Simulation summary

crystal; symmetry; functional; volume [A^3/atom]; experiment
Li₂Ca₄Te₅; Imm2, no. 44; GGA-PBE; 29.9; -
MgNiFe2O6; R-3; r2SCAN+rVV10; 9.6; -
MnTiF₆; Fm-3m, no. 225; r2SCAN+U; 15.7; -
HfOS; P4/nmm, no. 129; r²SCAN; 13.4; -
Cu₂HfIn; Fm-3m, no. 225; r²SCAN; 16.0; -
CuNiRh₂Te₂; P-4m2, no. 115; r²SCAN; 16.3; -
MnHfN₂; P4/mmm, no. 123; r²SCAN; 10.9; -
ThCdTl2; P4/mmm; r²SCAN; 26.9; -
Gd4AsP2; C2/c; r²SCAN; 26.8; -
KBaMo₂O₆; F-43m, no. 216; PBE+U; 13.4; -
MnCoSi; Ima2, no. 46; r²SCAN; 11.9; MnCoSi (Pnma): volume 12.34 Å³/atom (diffraction)
KMn₂H₅; P-62m, no. 189; r²SCAN; 12.0; -
Si₅TeO₁₂; C2, no. 5; r²SCAN; 14.0; -
AgHTeO₃; P2₁, no. 4; r2SCANh; 14.5; -
AgBS₂; P-4m2, no. 115; HSEsol; 15.7; -
tetragonal PdBi₂; -; GGA-PBE; 25.5; volume 24.46 Å³/atom (diffraction)
Be₂NbSi₂N₅; P3m1, no. 156; r²SCAN; 9.4; -
Li₂LuScO₄; I-4m2, no. 119; r²SCAN; 11.0; -
Fe₃Ni; P4/mbm, no. 127; r²SCAN; 11.6; -
Li₂MoNF₅; P-1, no. 2; r²SCAN; 13.0; -
CsCl-type InSb; Pm-3m, no. 221; r²SCAN; 26.9; InSb (F-43m): volume 34.12 Å³/atom (diffraction)
AgTaO3; F-43m; r²SCAN; 14.1; AgTaO3 (R3c): volume 12.10 Å³/atom (diffraction)
c-BN; -; r2SCANh; 5.8; volume 5.91 Å³/atom (diffraction)
YCoGa; Pnma, no. 62; r²SCAN; 18.2; -